- 2H-WS2 (P63/mmc): HSE06 calculated E_gap 1.54 eV; vs lab value: band gap 1.3 eV (single crystal, p-type)
- hexagonal VWS4 (P-6m2): LDA (remark: doubtful: it includes the strain energy of another functional's geometry) enthalpy of formation -1.05 eV per atom
- tetragonal TaTiBa2O6 (P4/mmm), sheared by +2.25% between the [100] and [001] axes: LDA calculated E_gap 0.00 eV
- Hf2ZrSe3Te3 (P3m1): LDA+SOC N(E) within ~0.2 eV of EF 0.266 states/eV per atom
- trigonal B3PAsSb (P3m1): PBE0@PBE calculated E_gap 1.79 eV
- rhombohedral CdSnSe2 (R3m): PBEsol K0 41 GPa
- MgCdCoO3 (P3m1): MACE-MPA-0 (machine-learned potential) isotropic shear modulus μ (Hill approximation) 26.99 GPa, Young's modulus (Voigt–Reuss–Hill average) 74.61 GPa, elastic stiffness coefficient c11 144.8 GPa, elastic stiffness coefficient c12 82.31 GPa, elastic stiffness coefficient c13 84.24 GPa, elastic stiffness coefficient c33 161.5 GPa
- hexagonal zinc telluride (P63mc), +3% equibiaxial strain in (0001), other strain components zero: bond-order (force field) ΔE vs. the undeformed cell 17.89 meV per atom, mean in-plane normal stress in the tension-positive convention 3.125 GPa
- trigonal Ti5TaC4Si2 (P-3m1), sheared by +2.25% between the [1-100] and [11-20] axes: LDA N(E) within ~0.4 eV of EF 0.307 states/eV per atom, ΔE vs. the undeformed cell 2.670 meV per atom, τ_shear 3.265 GPa
- cubic RuSi2 (Fm-3m): r2SCAN volume 15.0 A^3/atom
- tetragonal PbMgO2 (P4mm): r2SCAN electron effective mass m* 0.41 mₑ
- tetragonal Al2Ru4NbTi (P4/mmm): PBEsol calculated E_gap 0.00 eV
- antiperovskite AlTi3N, under an applied pressure of 6 GPa: PBEsol+U volume 13.6 A^3/atom
- tetragonal Ti2AgLaO6 (P4/mmm), (001) in-plane biaxial strain of +1.2%: PBE (remark: doubtful) orientationally averaged effective hole mass (harmonic average) 1.545 mₑ
- rhombohedral ordered Ba0.5Ca0.5CO3 (R-3m): PBEsol+D3(BJ) softest optical mode frequency at q = 0 (negative if unstable) -80.48 cm-1
- Si2CGe (R3m), -0.5% biaxial strain in the (0001) plane: PBE N(E) within ~0.2 eV of EF 0.213 states/eV per atom, mean in-plane normal stress in the tension-positive convention -0.563 GPa
- C15 NbCo2 (Fd-3m), -0.75% biaxial strain in the (110) plane: PET-MAD-S 1.6 (machine-learned potential) ΔE vs. the undeformed cell 1.743 meV per atom, mean in-plane normal stress in the tension-positive convention -3.023 GPa
- trigonal Zn4CuMgO6 (P3m1), under an applied pressure of 4 GPa: CHGNet 0.3.0 (machine-learned potential) volume 11.9 A^3/atom
- Mn2AlB2 MAB phase (Cmmm), -2.4% uniaxial strain along [100]: PBE magnetization M 0.17 μ_B/atom
- orthorhombic MoTiHf2Si4 (Pmmm): PET-MAD-S 1.6 (machine-learned potential) (remark: without LO-TO splitting) highest phonon wavenumber at q = 0 (without LO–TO splitting) 381 cm-1
- SiO2 (P6222): HSE06+D3(BJ) calculated minimum direct band gap 7.628 eV; vs lab value: SiO2 (P42/mnm): optical gap 8.75 eV (single crystal, 290 K, optical absorption threshold)
- trigonal ordered GaTe0.5Se0.5 (P3m1), under an applied pressure of 6 GPa: GLLB-SC calculated minimum direct band gap 0.880 eV; vs lab value: GaTe0.5Se0.5 (alloy, monoclinic, C2/m): band gap 1.8 eV (nanostructure, photoluminescence)
- orthorhombic aluminium niobate (Pbcn), (001) in-plane biaxial strain of -1.2%: r2SCAN longest center-to-vertex distance in the Nb coordination polyhedron 2.080 angstrom, out-of-plane strain ε⊥ for the (001) orientation 1.037 %
- rhombohedral Sn2Zn2C3 (R3m), lattice parameters set to Cd2Sn2C3 values: PBE N(E) within ~0.2 eV of EF 0.162 states/eV per atom